MgPd2(100) slab in #62, 10.9 Å slab
functional: HSE06
density of states within about 0.2 eV of the Fermi level: 0.221 states/eV per atom

HfTiCu(110) slab in #129, 6.5 Å slab
functional: r2SCAN+rVV10
surface energy: 2.34 J/m²

CoAl in P213
functional: LDA
remark: doubtful: it includes the strain energy of another functional's geometry
formation energy: -0.50 eV per atom
experiment: CoAl (Pm-3m): formation enthalpy -113 kJ/mol

In2AlAs2Sb in #119
functional: HISS+SOC
calculated band gap: 0.88 eV

RbNbI5Cl in #1
functional: HSE06
remark: doubtful
mean electron effective mass: 1.03 electron masses

Ga6PAs2Sb3 in #156, neutral antisite Sb on the P sublattice, 48-atom supercell, referenced to the pure elements
functional: MACE-MPA-0 (machine-learned potential)
formation energy: 0.26 eV

PtBi2Se in #166
functional: SevenNet-0 (machine-learned potential)
remark: doubtful: it relaxed to a cell whose proportions differ from the given one's by over 8%; without LO-TO splitting
highest zone-center phonon frequency: 103 cm⁻¹

PtPdCu2(110) slab in #225, 8.4 Å slab
functional: PET-OMat-S (machine-learned potential)
surface energy: 1.50 J/m²

B1 lead sulfide
functional: rev-vdW-DF2
elastic constant C44: 44.59 GPa
Poisson's ratio (Hill average): 0.256
longitudinal speed of sound in a polycrystal: 3.598 km/s
transverse speed of sound in a polycrystal: 2.061 km/s
elastic Debye temperature: 226.6 K
experiment: C44 23 GPa (300 K), Poisson's ratio 0.28 (300 K, ultrasonic pulse-echo), longitudinal speed of sound 3450 m/s (300 K, ultrasonic pulse-echo), transverse speed of sound 1900 m/s (300 K, ultrasonic pulse-echo), Debye temperature 229 K (rock salt, 300 K)

Ti4IrRh(101) slab in #123, 11.6 Å slab
functional: PBEsol
surface energy: 2.58 J/m²

ordered Ta0.75Nb0.25Pt2 in #71
functional: PBEsol
bulk modulus: 274 GPa

Co3PdN in #221
functional: PBEsol+DMFT
largest lasting moment of a d shell in the paramagnet: 1.089 μB
largest instantaneous moment of a d shell: 1.701 μB

BeZnSeTe in #25, neutral Te vacancy, 32-atom supercell, referenced to the pure elements
functional: PET-OMat-S (machine-learned potential)
formation energy: 2.61 eV

Fe2PdNi2(100) slab in #127, 13.5 Å slab
functional: TASK
work function: 3.79 eV

Co3AuSb12 in R-3, neutral Au-on-Sb antisite (next to 2 Co), 32-atom cell
functional: LDA
density of states within about 0.4 eV of the Fermi level: 0.379 states/eV per atom

NpSi3 in P4/mmm, neutral Si vacancy (site 2 of 2), 32-atom cell
functional: LDA
density of states within about 0.4 eV of the Fermi level: 1.304 states/eV per atom
spin polarisation near the Fermi level: 1.44 %
largest spin moment on one atom: 2.284 μB

Ba2IrO4(100) slab in #139, 4.0 Å slab
functional: HSE03
remark: doubtful: it includes the strain energy of another functional's geometry
surface energy: 0.74 J/m²

VSi2 (vanadium disilicide) in #139, neutral Si vacancy, 27-atom supercell, V-rich conditions
functional: r2SCAN
formation energy: 2.38 eV

SrMoF6 in #148, Bi on the Mo site, 1/4 substitution
functional: PBEsol
density of states within about 0.4 eV of the Fermi level: 0.385 states/eV per atom
spin polarisation near the Fermi level: 99.44 %
net spin moment of the cell: 5 μB
largest spin moment on one atom: 1.005 μB

Mo7Ag in P4/mmm, neutral Mo-on-Ag antisite, 32-atom cell
functional: mBEEF
density of states within about 0.4 eV of the Fermi level: 0.741 states/eV per atom

Ta4Nb4HfTiC10 in #10
functional: AM05
density of states within about 0.4 eV of the Fermi level: 0.307 states/eV per atom

Lu2Ge2O7 (lutetium pyrogermanate) in #12, (110) face, 10.7 Å slab
functional: PBEsol
electron affinity: 3.35 eV

Rh2ZnGe(110) slab in #225, 4.2 Å slab
functional: PET-MAD-S 1.6 (machine-learned potential)
surface energy: 1.50 J/m²

FeCoB2 in #38
functional: r2SCAN
remark: doubtful
density of states within about 0.4 eV of the Fermi level: 0.427 states/eV per atom
spin polarisation near the Fermi level: 10.41 %
largest spin moment on one atom: 1.344 μB